First-principles data

Ba₂ZnCd (space group P4/mmm) by PBEsol -> resistivity at 300 K 24.8 μΩ cm
Sr2SnS4 (space group Ama2) by PBEsol -> volume 26.2 Å³ per atom [expt.: volume 26.61 Å³/atom (diffraction)]
RbTlGe₂Cl₆ (space group R3) by r2SCAN (remark: doubtful: it relaxed to a cell whose proportions differ from the given one's by over 8%) -> hole mass (harmonic mean over directions) 1.057 m_e, shear modulus (Hill average) 2.23 GPa, Young's modulus (Hill average) 6.14 GPa, elastic constant C11 14.07 GPa, elastic constant C12 9.42 GPa
Hf₃ZrTa₂N₆ (space group C2) by PBEsol -> volume 11.1 Å³ per atom
B₂PAs (space group P4̄m2), +0.75% isotropic strain within the (100) plane by PET-OMat-S (machine-learned potential) -> volume 13.0 Å³ per atom
Pt₃AuAl₈ (space group Pm3̄m) by r2SCAN -> volume 17.4 Å³ per atom
Ti₂C (space group P3̄1m), cell parameters taken from W₂C by HSE06 -> computed band gap 0.00 eV
NiAs-type ScTe, -2% [11̄00] uniaxial strain by HSE06 -> volume 25.1 Å³ per atom
NbNS (space group Immm) by r2SCAN -> energy of formation -0.81 eV per atom
Hf₂RuZn (space group Fm3̄m) by SevenNet-l3i5 (machine-learned potential) (remark: without LO-TO splitting) -> top optical phonon 106 cm⁻¹
Ta₇WN₈ (space group P3̄m1) by MACE-MPA-0 (machine-learned potential) -> volume 10.8 Å³ per atom
Ni₂Ru₃ (space group R3̄m), cell parameters taken from Ni₂Cu₃ by MACE-MPA-0 (machine-learned potential) (remark: without LO-TO splitting) -> top optical phonon 318 cm⁻¹
FeGe₃Se₂Te₂ (space group Cm) by PBEsol (remark: not the ground state; without LO-TO splitting) -> top optical phonon 169 cm⁻¹
BaAuMg2Si (space group I4mm) by MS2 -> energy of formation -0.47 eV per atom
MgThN₂ (space group Pmmn) by revTPSS -> mean electron mass 0.32 electron masses
ScPtPdIn (space group F4̄3m) by HSE06 (remark: without LO-TO splitting) -> top optical phonon 218 cm⁻¹
TaRhPt₂ (space group P4/mmm) by PBEsol+DMFT -> largest lasting moment of a d shell in the paramagnet 0.057 μB, largest instantaneous moment of a d shell 1.228 μB, mass enhancement of the quasiparticles 1.038
Ga₄AlInN₂As₄ (space group P1) by PET-OMat-S (machine-learned potential) -> volume 19.8 Å³ per atom
Y₂Ag₂TeSSe₂ (space group Cm) by PBEsol -> energy of formation -1.18 eV per atom
Ga3AlN4 (space group Amm2) by PBEsol on HSE06 bands+SOC -> electron mobility at 300 K (mean over directions) 1597 cm²/(V s), electron mobility at 300 K (along the stress) 1558 cm²/(V s), electron mobility at 300 K (across the stress, on average) 1617 cm²/(V s), hole mobility at 300 K (mean over directions) 75.21 cm²/(V s), hole mobility at 300 K (along the stress) 67.83 cm²/(V s), hole mobility at 300 K (across the stress, on average) 78.90 cm²/(V s) [expt.: Al0.25Ga0.75N (alloy, amorphous): electron mobility 63.1 cm²/(V s) (film, 4.6e+10 carriers per cm³, Hall mobility, undoped, pulsed laser deposited)]
Nb₄AlGeC₂ (space group P6̄m2) by r2SCAN -> volume 14.5 Å³ per atom
TaNi₅ (space group P6̄2m) by PET-OMat-S (machine-learned potential) (remark: without LO-TO splitting) -> top optical phonon 284 cm⁻¹
Hf₂Nb₂Ga (space group I4/mmm) by LDA -> computed band gap 0.00 eV
Li₂PdGa (space group F4̄3m) by PBEsol -> density 5.812 g/cm³, mean distance to the nearest neighbour 2.603 Å, lattice constant a 6.011 Å, mean distance from the Ga site to its 8 nearest neighbours 2.603 Å